Simulation summary

Calculations on γ'-MoC [P63/mmc] with r2SCAN yield a C33 of 495 GPa, a C44 of 149 GPa and a C66 of 186 GPa.
Calculations on hexagonal tantalum diboride with r2SCAN yield a C33 of 456 GPa, a C44 of 221 GPa and a C66 of 237 GPa.
Calculations on Zr3Al [No. 221] with PBE yield a C33 of 148 GPa, a C44 of 74.1 GPa and a C66 of 74.1 GPa.
Calculations on cubic perovskite barium titanium oxide with rev-vdW-DF2 yield a C33 of 305 GPa, a C44 of 125 GPa and a C66 of 125 GPa. In the lab, it shows a C44 of 108 GPa (cubic, single crystal, paraelectric phase).
Calculations on rock salt lanthanum monosulphide with r²SCAN+D4 yield a C33 of 207 GPa, a C44 of 23.8 GPa and a C66 of 23.8 GPa.
With MS2, we obtain for V2AlC MAX phase [P63/mmc] a C33 of 340 GPa, a C44 of 160 GPa and a C66 of 133 GPa.
Calculations on AlB2-type titanium diboride [No. 191] with revPBE+D3 yield a C33 of 489 GPa, a C44 of 302 GPa and a C66 of 322 GPa. In experiments on it, the C33 is 440 GPa (single crystal), the C44 is 250 GPa (hexagonal, single crystal, 298 K) and the C66 is 302.7 GPa (resonant ultrasound spectroscopy).
With HSEsol, we obtain for orthorhombic chromium monoarsenide a C33 of 154 GPa, a C44 of 107 GPa and a C66 of 54.8 GPa.
Calculations on rock salt NaCl with HSEsol yield a C33 of 56.8 GPa, a C44 of 12.9 GPa and a C66 of 12.9 GPa. Measurements on it find a C44 of 12.8 GPa (halite, single crystal, 298 K) and a C66 of 12.8 GPa (single crystal).
With r2SCAN, we obtain for LiIn [Fd-3m] a C33 of 47.4 GPa, a C44 of 37.8 GPa and a C66 of 37.8 GPa. In experiments on it, the C44 is 26.66 GPa (single crystal, 293 K, ultrasonic).
With BEEF-vdW, we obtain for chalcopyrite CuAlS2 [I-42d] a C33 of 108 GPa, a C44 of 47.7 GPa and a C66 of 47.1 GPa.
With revPBE+D3, we obtain for rock salt sodium bromide [No. 225] a C33 of 54.2 GPa, a C44 of 9.7 GPa and a C66 of 9.7 GPa. As measured, it has a C44 of 9.9 GPa (295 K).
With revPBE+D3, we obtain for pyrope (Mg3Al2Si3O12) a C33 of 288 GPa, a C44 of 91.4 GPa and a C66 of 91.4 GPa. When Mg3Al2Si3O12 (Ia-3d) is measured, the C44 is 91.6 GPa (pyrope, garnet, single crystal, 298 K).
Calculations on chalcopyrite CuGaS2 [I-42d] with r²SCAN0 yield a C33 of 120 GPa, a C44 of 54.4 GPa and a C66 of 54.1 GPa.
Calculations on alpha-cesium lead trichloride with r²SCAN+D3 yield a C33 of 60.7 GPa, a C44 of 5.4 GPa and a C66 of 5.4 GPa. Experimentally, it has a C44 of 5.04 GPa (by ultrasound).
With r2SCAN, we obtain for fluorite europium difluoride a C33 of 124 GPa, a C44 of 31.3 GPa and a C66 of 31.3 GPa. As measured, it has a C44 of 29.91 GPa (single crystal).